Benchmark for C6H20Br2N2O2 (P-1)

Volume
- experiment: 9.42 Å³/atom (293 K, diffraction)
- calculated, r2SCAN+rVV10: 8.8 Å³/atom